Computed values

Formula; Space group; System; Method; Remark; Result; experimental value
Ag; -; -; PW91; -; "near-Fermi-level density of states (DOS, window half-width ≈ 0.2 eV) 0.270 states/eV per atom; mean Fermi velocity ⟨v_F⟩ 14.26 10⁵ m/s"; -
B1-MoN; Fm-3m; -; DFT (PBE); -; mean atomic volume 10 Å³ per atom; MoN (P63mc): volume = 10.01 Å³/atom (diffraction)
MnFeSSe; -; free-standing 2D crystal; HSE06 hybrid DFT; doubtful; total magnetic moment per atom 0.3 Bohr magnetons per atom; -
InGa2AlO6; R3; -; r2SCAN meta-GGA; -; "C13 119.3 GPa; C33 333.9 GPa; C44 86.13 GPa; Hill-averaged Poisson ratio 0.298; aggregate compressional wave velocity V_P 7.459 km/s; transverse sound velocity v_t of the polycrystalline aggregate 4.004 km/s"; -
Cu2InAlTe4; I-4; -; SevenNet-l3i5+D3(BJ) (machine-learned potential); -; "G_H 19.15 GPa; Hill-averaged Young's modulus 51.43 GPa; C11 70.76 GPa; C12 48.02 GPa; C13 46.63 GPa; C33 66.22 GPa"; -
Fe3PtPdNi; Pmm2; -; EAM (force field); -; "G_H 46.19 GPa; Hill-averaged Young's modulus 126.4 GPa; Hill-averaged Poisson ratio 0.368; aggregate compressional wave velocity V_P 4.340 km/s; transverse sound velocity v_t of the polycrystalline aggregate 1.985 km/s; Debye temperature from elastic wave velocities 287.3 K"; -
CsCdI2Br; Pmmm; +2.4% uniaxial strain along [010]; PET-MAD-S 1.6 (machine-learned potential); -; minimum optical phonon frequency ω_min at the Γ point (imaginary modes negative) 29.49 cm^-1; -
W2MoS5Se; Cm; uniaxial strain ∥ [010]: +2%; PBE+D3(BJ); -; mean atomic volume 18 Å³ per atom; -
WReO6; P4/mmm; at 6 gigapascals; DFT (PBEsol); -; relative volume change -2.218 %; -
InGa3Al2N6; Pm; uniaxial strain ∥ [010]: +1%; r2SCAN meta-GGA; -; electron band mass 0.20 m_0; -
Cu2Cd; P63/mmc; -2% uniaxial strain along [11-20]; PET-OMat-S (machine-learned potential); -; mean atomic volume 15 Å³ per atom; -
AlBN2; P3m1; (0001)-plane biaxial strain: -2.4%; SCAN; -; mean atomic volume 8 Å³ per atom; -
RbScCuN2; P-4m2; -; DFT (PBEsol); -; total magnetic moment per atom 0.1 Bohr magnetons per atom; -
zinc-blende AlP; F-43m; (110)-plane biaxial strain: +2.4%; GFN1-xTB (tight binding); -; mean atomic volume 22 Å³ per atom; -
Li2BaTa2O7; I4/mmm; uniaxial strain ∥ [110]: -1.5%; DFT (PBEsol); -; electron band mass 0.41 m_0; -
InGa2AlP4; Amm2; (100)-plane biaxial strain: -3%; DFT (PBEsol); -; "cell parameter a 4.010 Å; lattice constant b 7.613 Å; cell length c 10.80 Å; calculated density 4.080 g/cm3; average nearest-neighbor distance 2.339 Å; minimum first-shell distance around Al 2.333 Å"; -
Mg2AuIn; Pmm2; +2% biaxial strain in the (010) plane, other dimensions held; DFT (PBE); doubtful; E_strained − E_unstrained 5.044 meV/atom; -
A15 V3Pb; Pm-3n; -; DFT (PBE); -; E_f 0.2 eV/atom; -
Gd2S2Te; I4/mmm; at 2 GPa; DFT (PBEsol); -; largest local spin magnetic moment μ_spin 6.764 Bohr magnetons; -
3C-GeC; -; (110)-plane biaxial strain: -1.5%; HSE06@PBE; -; calculated minimum vertical band gap 4.751 eV; -
CsGeI3; P2_1/m; -; DFT (PBEsol); -; E_f -1.2 eV/atom; -
Si2GeSn; P3m1; -; rVV10; -; near-Fermi-level density of states (DOS, window half-width ≈ 0.2 eV) 0.249 states/eV per atom; -
ZrWN2; P-6m2; -; DFT (PBE); -; near-Fermi-level density of states (DOS, window half-width ≈ 0.2 eV) 0.388 states/eV per atom; -
NbSSe; P-3m1; -; PBE+D3(BJ); -; E_f -1.0 eV/atom; -